First-principles data

compound	symmetry	lab value	functional	result
CaAg4	I4/m	-	r2SCAN meta-GGA	interband contribution to ε2 at 0.5 eV 33; interband contribution to ε2 at 0.75 eV 24; interband contribution to ε2 at 1 eV 28; interband contribution to ε2 at 1.25 eV 24; interband contribution to ε2 at 1.5 eV 23; interband contribution to ε2 at 2 eV 10
Be2 Te3 Zn1	Cc	-	GW (G0W0@r2SCAN)	calculated direct band gap 3.55 eV; quasiparticle weight at the valence band maximum 0.80; QP weight at the CBM 0.81; calculated band gap in the presence of spin-orbit coupling 2.93 eV; calculated minimum vertical band gap in the presence of SOC 3.37 eV
BaZnSb2	Pnma	-	r2SCAN+rVV10	Zn NQCC (absolute value) 3.52 MHz; highest NQR transition frequency for Zn 0.980 MHz
AST zeolite SiO2	Fm-3m	SiO2 (P3221): volume 12.58 Å³/atom (298 K, diffraction)	r2SCAN meta-GGA	volume per atom 21 Å3/atom
PuZrAs2	R-3m	-	r2SCAN meta-GGA	ΔHf -1.4 eV per atom
Ni1 O4 Rh1	Cmmm	-	r2SCAN+U	interband contribution to ε2 at 0.5 eV 18; interband contribution to ε2 at 0.75 eV 21; interband contribution to ε2 at 1 eV 24; interband contribution to ε2 at 1.25 eV 21; interband contribution to ε2 at 1.5 eV 18; interband contribution to ε2 at 2 eV 10
Br1 I2 P1 Zn3	Pm	-	r2SCAN + spin-orbit coupling	spin splitting of the valence band 0.00 meV; k-linear spin-splitting coefficient of the valence band 0.07 eV Å; spin splitting of the conduction band 0.00 meV; coefficient α of the linear-in-k spin splitting in the conduction band 0.06 eV Å
Al1 Pt1 Rh1 Ti1	I-4m2	-	r2SCAN meta-GGA	mean Ti Bader volume 9.1 Å3; mean Rh Bader volume 19.4 Å3; mean Pt Bader volume 22.9 Å3; mean Al Bader volume 6.4 Å3